Simulation summary

Calculations on Al_Pb in Sr2CaPbSe4 in P2/m (1 in 4) with MACE-MPA-0 (machine-learned potential) yield an energy of substitution of 0.84 eV.
With DFT-PBEsol, we obtain for Sn2GeSi(010) surface in Pm (14.8 Å film, hydrogen-capped) a VBM depth below vacuum of 4.39 eV.
With PET-OMAD-S (machine-learned potential), we obtain for SrLa4Se5(110) surface in I4/mmm (12.1 Å film) a specific surface energy of 0.43 J m-2.
With DFT-r2SCAN, we obtain for Al_Zn (site 1 of 3) in Mg3La2Zn3 in R3m (1 in 12) an energy of substitution of 0.21 eV.
With DFT-HSE06, we obtain for SrCeN2 in R-3m a computed widest band gap in the vicinity of the Fermi level of 2.071 eV and a computed occupied-unoccupied gap of 2.071 eV.
With DFT-PBEsol, we obtain for Y_Yb in MgZn2-type YbOs2 (1 in 12) a N(E) within ~0.4 eV of EF of 2.786 states/eV per atom.
Calculations on neutral Xe_i in BaCa6Mg2 in P4/mmm (36-atom cell) with HSEsol yield a N(E) within ~0.4 eV of EF of 0.892 states/eV per atom.
Calculations on neutral Ne_i in Zr3TiIn3Se8 in R-3m (30-atom cell, from the pure elements) with PET-MAD-S 1.6 (machine-learned potential) yield a formation energy E_f of 0.07 eV.
Calculations on neutral v_F in pyrite-type iron difluoride (24-atom cell) with DFT-r2SCAN yield a M_tot per cell of 31 Bohr magnetons and a highest spin moment of any atom of 3.708 Bohr magnetons.
Calculations on the (10-10) surface of Nb6CN2 in P-31m (9.2 Å film) with rev-vdW-DF2 yield a N(E) within ~0.2 eV of EF of 0.682 states/eV per atom.
Calculations on La3NiIn3Ge2(10-10) surface in P-62m (6.5 Å film) with DFT-r2SCAN yield a work function φ of 3.06 eV.
Calculations on W_Ta (site 1 of 2) in Ta3Nb4 in I4/mmm (1 in 15) with DFT-r2SCAN yield a lattice constant a of 3.300 Å, a c of 23.09 Å, a mean dopant–neighbour distance over the 8 closest atoms of 2.815 Å and a lattice volume change on a per-atom basis of -0.411 %.
Calculations on a neutral Ge-on-Pd antisite (next to 2 Ge and 10 Pd) in Pd8Ge in I4/mmm (27-atom cell) with DFT-HSE06 yield a N(E) within ~0.4 eV of EF of 0.617 states/eV per atom.
With DFT-PBEsol, we obtain for MgAg3Ga3 in R-3m a lowest optical phonon frequency at Γ (imaginary shown as negative) of 35.81 cm⁻¹.
Calculations on SrVZnF6 in P312 with DFT-HSE06 yield a lattice constant a of 5.415 Å, a c of 5.198 Å, a crystal density of 3.999 g cm⁻³, an average distance from each atom to its closest neighbor of 2.094 Å and a smallest interatomic separation of 2.045 Å.
With DFT-PBEsol, we obtain for CdHg4SSe4 in I-4m2 a formation energy from the elements of -0.27 eV atom⁻¹.
In the lab, undoped Mo3Te4 (hR15, R-3) shows a band gap of 0 eV (a metal, no gap). With DFT-HSE06, we obtain for Cr_Mo in Mo3Te4 in R-3 (1 in 12) a computed widest band gap in the vicinity of the Fermi level of 0.696 eV and a computed occupied-unoccupied gap of 0.000 eV.
Calculations on LaRh4Sn6 in I-42m with PET-OMat-S (machine-learned potential) yield a bulk elastic modulus of 105 GPa.
As measured, CdS (P63mc) has a band gap of 2.4 eV (bulk). Calculations on cadmium(II) sulfide in Cm with HSEsol yield a computed band gap of 2.05 eV.
Calculations on Ni2Rh2Pd in Immm with MACE-MPA-0 (machine-learned potential) yield an alloy formation enthalpy from the Immm parent compounds Rh4Pd and Ni4Pd of 4.826 meV per atom.
With vdW-DF-cx, we obtain for Ti6In2N in Fm-3m (remark: doubtful: it includes the strain energy of another functional's geometry) a formation energy from the elements of -0.65 eV atom⁻¹.
With DFT-HSE06, we obtain for Hf5Cr3Zn4N4 in Cm a magnetic moment of 0.53 μ_B/atom.
With DFT-r2SCAN, we obtain for Nb5W4Mo in P4/mmm a cell volume per atom of 16.8 Å3/atom.
With HSE06+D3(BJ), we obtain for Pd_Ag in silver(I) tricyanomethanide in Ima2 (1 in 4) (remark: doubtful) a computed widest band gap in the vicinity of the Fermi level of 2.401 eV.
Calculations on magnesium germanium diphosphide in Fdd2 with GW (G₀W₀@r2SCAN) yield an optical absorption threshold at 10 per micron of 2.995 eV, a reflectance R at λ = 589 nm of 26.93 %, a RI at 589 nm of 3.157, an extinction coefficient at 589 nm of 0.000, a RI at 193 nm of 2.027 and an extinction coefficient at 193 nm of 2.586.
Calculations on neutral Nb_Y in YNbSn in P4/nmm (24-atom cell) with optB88-vdW yield a N(E) within ~0.4 eV of EF of 0.806 states/eV per atom.
Calculations on neutral He_i in Ti6InBi in Pm-3 (32-atom cell, from the pure elements) with DFT-r2SCAN yield a formation energy E_f of 2.68 eV.
With DFT (LDA), we obtain for KLi6IrO6 in R-3m a N(E) within ~0.4 eV of EF of 0.337 states/eV per atom, an electron spin polarization in an energy window around EF of -57.33 % and a highest spin moment of any atom of 1.099 Bohr magnetons.
As measured, undoped LaPO4 (P21/c) has an optical gap of 8.0 eV (host exciton creation energy near 10 K). With DFT-r2SCAN, we obtain for Sn substituting for P in LaPO4 in P6222 (1 in 6) a computed widest band gap in the vicinity of the Fermi level of 4.847 eV and a computed occupied-unoccupied gap of 0.000 eV.
With DFT-r2SCAN, we obtain for a neutral Ge-on-Al antisite (4-fold site) in LaAgAl4Ge2 in R-3m (32-atom cell, from the pure elements) a formation energy E_f of 1.14 eV.
With PET-OMat-S (machine-learned potential), we obtain for HfZrTi2Pd2 in I4/mmm a polycrystalline transverse sound velocity of 2.329 km/s and a θD from elastic constants of 296.6 K.
Calculations on neutral Ir_Sc in Sc3IrGa5 in P31m (27-atom cell) with DFT-PBEsol yield a N(E) within ~0.4 eV of EF of 0.389 states/eV per atom.